| Crystal | Symmetry | Case | Method | Remark | Calculated E_g [eV] | measured |
|---|---|---|---|---|---|---|
| BaBO3 | P1, triclinic | at 3 GPa | hybrid DFT (HSE06) | - | 5.10 | - |
| Ba3AsCl3 | Pm-3m, cubic | lattice parameters set to Sr3AsCl3 values | DFT-PBEsol | - | 0.22 | - |
| chalcopyrite AlAgS2 | - | - | B1WC | - | 3.04 | band gap = 3.19 eV (the energy of the direct band-edge exciton, at 300 K, by thermoreflectance spectroscopy, on a single crystal) |
| AgBa2O2F | R-3m, rhombohedral | - | GW (G₀W₀@r2SCAN) | - | 4.06 | - |
| 2H-AlAuO2 | P63/mmc, hexagonal | - | hybrid DFT (HSE06) | - | 1.71 | - |
| 3R-InSe | - | +1.2% isotropic strain within the (0001) plane | r2SCANh | - | 1.00 | unstrained InSe (γ, R3m): band gap = 1.29 eV |
| ZrCaH6 | Fm-3m, cubic | - | QSGW | - | 6.16 | - |
| cubic inverse perovskite Sr3GeO | - | lattice parameters set to Sr3SnO values | DFT-PBEsol | - | 0.00 | - |
| InAlPAs | P3m1 | at 1 GPa | DD-r2SCANH | - | 2.25 | - |
| KIF6 | R-3, rhombohedral | - | DD-RSH-CAM | - | 7.59 | - |
| In2CdSe4 | P-42m, tetragonal | - | AM05 | - | 0.92 | band gap = 1.55 eV (photocurrent spectral response in a photoelectrochemical cell) |
| CuGaI4 | I-4 | on the lattice of CuAlI4 | hybrid DFT (HSE06) | - | 2.80 | - |
| Al9Pt2Sr | P6/mmm, hexagonal | lattice parameters set to SrCo2Al9 values | DFT (r2SCAN) | - | 0.00 | - |
| ordered Cs0.5Rb0.5BiS2 | C2, monoclinic | - | hybrid DFT (HSE06) | - | 2.63 | - |
| ZnCd4Mg2Se7 | R3m, rhombohedral | - | vdW-DF-C09 | - | 0.98 | - |
| In3NP2 | P3m1, trigonal | - | hybrid DFT (HSE06) | - | 0.00 | - |
| Al2NP | Pmc21 | -3% biaxial strain in the (010) plane | hybrid DFT (HSE06) | - | 1.20 | - |
| VRe2 | I4/mmm | - | hybrid DFT (HSE06) | - | 0.00 | - |
| InHf2C MAX phase | - | at 16 GPa | DFT (r2SCAN) | - | 0.00 | InHf2C (211 MAX phase, P63/mmc) at ambient pressure: band gap = 0 eV (a metal, no gap) |
| TiZrHfS6 | P3m1, trigonal | under uniaxial strain of +0.75% in the [11-20] direction | DFT (LDA) | doubtful: the cells may differ in a second way, such as a distortion that only some of them made, so their differences needn't come from the stated change | 0.31 | - |
| ZnCd3Te4 | R3m | - | rev-vdW-DF2 | - | 0.41 | - |
| Ta3WZr2 | R-3m, rhombohedral | - | r2SCAN+rVV10+SOC | - | 0.00 | - |
| Hf2SnS3Se3 | P3m1 | - | DFT (r2SCAN) | - | 0.55 | - |
| MgZnCd2Te4 | Cm | -3% biaxial strain in the (010) plane | DFT (LDA) | - | 1.10 | - |
| ordered GeSe0.75S0.25 | Cm, monoclinic | - | optB88-vdW | - | 0.94 | GeSe0.75S0.25 (alloy, Pnma): band gap = 1.27 eV (nanostructure, diffuse reflectance) |
| PtN2O2 | R-3m, rhombohedral | - | PBEsol0 | - | 4.05 | - |
| InLa2Si2 | Immm, orthorhombic | - | r2SCAN+rVV10 | - | 0.00 | - |
| GaCuMn | P63/mmc, hexagonal | - | HSEsol | - | 0.00 | - |
| Cd2MgS2Te | P3m1 | - | DFT-PBEsol | doubtful: the gap is so narrow that the bands may be crossed or inverted | 0.14 | - |
| AlZnBO4 | I-4, tetragonal | - | DFT (LDA) | - | 4.01 | - |
| SrSnF6 | P312 | +1.8% shear strain between [11-20] and [1-100] | hybrid DFT (HSE06) | - | 8.04 | - |
| Ti2WRh | P4/mmm | - | vdW-DF-cx | - | 0.00 | - |